Simulation summary

Compound & Space group & Case & Method & Remark & Result & measured \\
\hline
Bi3SbSe3Te3 & Pm, #6 & - & HSE03 & - & computed band gap 0.61 eV & - \\
Li2TaVO6 & R3, #146 & under uniaxial strain of +1% in the [0001] direction & PBE & doubtful & mean electron effective mass 2.64 m_e & - \\
hexagonal cadmium sulfide & - & - & TASK & - & computed band gap 2.67 eV & band gap = 2.42 eV (wurtzite, at Γ) \\
CaMg2Sb2 & P-3m1, #164 & (10-10) plane strained biaxially by +2.4% & PBE & - & volume 29.8 Å³/atom & unstrained CaMg2Sb2 (P-3m1): volume = 28.51 Å³/atom (diffraction) \\
BiF3 & Pnma & - & PBE & - & longest distance from F to its first shell of neighbours 3.005 Å & - \\
MoFeB & Fmmm, #69 & (001) plane strained biaxially by +2% & PBE & - & volume 11.1 Å³/atom & - \\
tungsten disulfide (WS2) & P6_3/mmc, #194 & under uniaxial strain of +1.5% in the [1-100] direction & PBE+D3(BJ) & - & energy relative to the unstrained cell 2.771 meV/atom; uniaxial stress, positive in tension 3.468 GPa & - \\
Zr5TiN6 & Pmmm & -2% biaxial strain in the (001) plane & AM05 & - & computed band gap 0.00 eV & - \\
Sr4GeBr4 & P-43m, #215 & with the lattice vectors of Ca4GeBr4 & PBE0 & - & computed smallest direct gap 1.492 eV & - \\
In2SbAs & P3m1, #156 & - & PBE+D3(BJ) & - & formation energy -0.07 eV/atom & - \\
nickel orthotitanate (Ni2TiO4) & Fd-3m, #227 & - & PBE & - & mean electron effective mass 2.60 m_e & - \\
BiSb3Se2Te4 & - & nanosheet & PBEsol & - & electron affinity 4.44 eV & - \\